Calculated properties

crystal & space group & case & experiment & theory & remark & result \\
\hline
triclinic WMo$_9$Ge$_4$Si$_2$ & P1 & neutral Mo vacancy (VMo) (site 2 of 8), 32-atom supercell, referenced to the pure elements & - & PBEsol & - & formation enthalpy 1.37 eV \\
hexagonal CuSe$_2$ & P6$_3$/mmc & (10$\bar{1}$0) slab, film thickness 9.8 Å & - & r2SCAN & - & average nearest-neighbor distance ⟨d$_{NN}$⟩ 2.401 angstrom; separation of the film's two opposite outermost atomic planes 8.758 angstrom; shortest interatomic distance 2.348 angstrom \\
orthorhombic Pt$_2$B & Fddd & (010) slab, film thickness 6.4 Å & - & r2SCAN & - & work function 5.39 eV \\
Ba2Pt6AlP & R-3m & - & - & WC & doubtful: it includes the strain energy of another functional's geometry & E$_{form}$ -0.79 eV/atom \\
Ti5NiGa4 & P4/mmm & (110) surface, 5.9 Å film & - & r2SCAN+rVV10 & doubtful & density of states within about 0.2 eV of the Fermi energy 1.027 states/eV per atom \\
Fe2PtNi & R-3m & (10-10) surface, 6.8 Å film & - & PBEsol & - & work function 4.90 eV \\
monoclinic GdBiO$_4$ & P2$_1$/c & (001) slab, film thickness 11.6 Å & - & HSE06 & - & theoretical E$_g$ 1.76 eV \\
trigonal In$_2$GaPAs$_2$ & P3m1 & Sn atom occupying an In lattice site (SnIn) (site 3 of 4), site fraction 1/12 & - & PBEsol & - & theoretical gap between the highest occupied and lowest unoccupied levels 0.000 eV \\
YI$_3$ & - & neutral Y vacancy (VY) in a sheet, 32-site supercell & - & r2SCAN & doubtful & VBM depth below vacuum 6.09 eV \\
orthorhombic GdInO$_3$ & - & - & - & PBEsol & - & unit-cell parameter a 5.844 angstrom; cell parameter along the b axis 8.116 angstrom; lattice parameter c 5.517 angstrom \\
tetragonal GaAl$_4$As$_2$Sb$_3$ & I$\bar{4}$m2 & (100) slab, film thickness 4.2 Å & - & HISS & - & theoretical lowest direct band-gap energy E$_{dir}$ 1.985 eV \\
cubic VTc & Pm$\bar{3}$m & - & a = 3.025 Å (diffraction) & r2SCAN & - & unit-cell parameter a 3.006 angstrom \\